Calculated properties

Task: estimate the CAM-B3LYP result for NaMg2AlSeS3 in No. 8 (+1% (010) biaxial strain).
Answer: computed smallest direct gap 6.974 eV

Task: estimate the LDA result for LiHg2TlTe4 in No. 121.
Answer: formation energy -0.29 eV per atom

Q: What does rVV10 give for ordered GeS0.25Se1.5Te0.25 in No. 156 (same cell size and shape as Pt4SSe6Te)?
A: The computed band gap is 0.00 eV.

Q: What does PBEsol+DMFT give for Mn2FeNi2CoAl2 in No. 115 (same cell size and shape as Mn2FeIr2CoAl2)?
A: The largest lasting moment of a d shell in the paramagnet is 3.381 μB and the largest instantaneous moment of a d shell is 3.576 μB.

Q: What does r2SCAN+rVV10 give for RhMnNi2Se8 in C2/m (remark: not the ground state)?
A: The shortest distance from Rh to its first shell of neighbours is 2.454 Å and the longest distance from Rh to its first shell of neighbours is 2.472 Å.

Q: What does PET-OMat-S (machine-learned potential) give for Hf4TiMo in Amm2?
A: The shear modulus (Hill average) is 42.30 GPa, the Young's modulus (Hill average) is 112.1 GPa, the Poisson's ratio (Hill average) is 0.325, the longitudinal speed of sound in a polycrystal is 3.744 km/s, the transverse speed of sound in a polycrystal is 1.905 km/s and the elastic Debye temperature is 232.7 K.

Task: estimate the r2SCAN result for CuRu4Ni3 in No. 10.
Answer: shear modulus (Hill average) 120.3 GPa, Young's modulus (Hill average) 312.7 GPa, Poisson's ratio (Hill average) 0.300, longitudinal speed of sound in a polycrystal 6.228 km/s, transverse speed of sound in a polycrystal 3.329 km/s and elastic Debye temperature 479.4 K

Task: estimate the LDA result for Ba2Al3InO8 in P3.
Answer: computed smallest direct gap 3.006 eV

Task: estimate the HSE06 result for LaMn3O4 in No. 223.
Answer: lowest optical phonon at the zone centre (negative if imaginary) -153.2 cm⁻¹

Q: What does LDA give for NbPt4Se8Te2 in No. 156 (under 2 GPa)?
A: The density of states within about 0.4 eV of the Fermi level is 0.376 states/eV per atom.

Q: What does DD-r2SCANH give for Cs2UO4 in No. 65?
A: The computed band gap is 6.02 eV.

Q: What does HSE06 give for Sn2SBr2 in No. 166?
A: The computed smallest direct gap is 1.251 eV.

Task: estimate the r2SCAN result for FeCoPt2Ni4 in P-4m2.
Answer: volume 12.1 Å³ per atom

Q: What does revTPSS give for NaTiS2 in P-3m1 (at 15 GPa)?
A: The density of states within about 0.2 eV of the Fermi level is 0.433 states/eV per atom and the mean Fermi velocity is 4.243 10⁵ m/s.

Q: What does HSE06 give for SrB2PtO6 in No. 148 (-1.2% (0001) biaxial strain)?
A: The computed smallest direct gap is 4.361 eV, the hole mass (harmonic mean over directions) is 2.242 m_e, the energy relative to the unstrained cell is 2.724 meV/atom and the mean in-plane stress, positive in tension is -2.941 GPa.

Q: What does SevenNet-l3i5 (machine-learned potential) give for PbCo2F6 in No. 162?
A: The bulk modulus is 63 GPa.

Q: What does WC give for Ba2CuO2F in R-3m?
A: The computed smallest direct gap is 2.302 eV.

Q: What does r2SCAN+rVV10 give for beta-Si3N4 in P63/m (-0.8% uniaxial strain along [0001])?
A: The volume is 10.3 Å³ per atom.
As measured, unstrained Si3N4 (P63/m) has a volume of 10.39 Å³/atom (150 K, diffraction).

Task: estimate the PBEsol result for Heusler ZrRu2Sn.
Answer: volume 16.3 Å³ per atom

Q: What does r2SCAN give for ZrMoSn2S8 in C2/m (+2.4% uniaxial strain along [100])?
A: The longest distance from Mo to its first shell of neighbours is 2.437 Å and the mean transverse strain is -0.558 %.

Task: estimate the optB88-vdW result for LaScAl2O6 in No. 164 (+0.5% strain applied along the [11-20] axis).
Answer: energy relative to the unstrained cell 0.111 meV/atom and uniaxial stress, positive in tension 0.585 GPa

Task: estimate the SevenNet-0 (machine-learned potential) result for TiMoCN in R3m.
Answer: formation energy -0.82 eV per atom

Task: estimate the r2SCAN result for PdCo3GeSi3 in R3 (at 5 GPa).
Answer: density of states within about 0.2 eV of the Fermi level 0.416 states/eV per atom

Q: What does MS0 give for GeS2 in No. 122?
A: The electron effective mass is 0.95 electron masses.

Task: estimate the r2SCAN result for ordered Sn0.2Ge0.8Se0.6Te0.4 in No. 107 (-2% (110) biaxial strain).
Answer: volume 24.9 Å³ per atom

Task: estimate the PBEsol+SOC result for fct CoPt (under biaxial strain of +4.5% in the (001) plane, other dimensions fixed).
Answer: magnetic moment 1.17 μB per atom
As measured, unstrained CoPt (P4/mmm) has a net moment of 1.2 μB/atom.

Task: estimate the r2SCAN result for ordered Hf2Sc0.5Ga0.5N in No. 187 (+1% strain applied along the [1-100] axis).
Answer: volume 16.5 Å³ per atom

Task: estimate the PBEsol result for LaTi2FeN in No. 123 (under 3 GPa).
Answer: volume 15.9 Å³ per atom

Q: What does r2SCAN+SOC give for YMnRuGe2 in No. 119?
A: The density of states within about 0.2 eV of the Fermi level is 0.298 states/eV per atom, the largest spin moment on one atom is 3.232 μB and the largest orbital moment on one atom, in size is 0.026 μB.

Task: estimate the PBEsol result for Sn3HgSTe3 in R3m.
Answer: computed band gap 0.00 eV

Q: What does HSE06 give for Mg2LaBiO6 in No. 146 (R3-ordered, unlike-pair fraction 25%)?
A: The volume is 12.5 Å³ per atom.

Q: What does r2SCAN give for MnGeO3 in No. 155 (remark: not the ground state)?
A: The volume is 10.3 Å³ per atom.
Measurements on MnGeO3 (Pbca) find a volume of 12.07 Å³/atom (diffraction).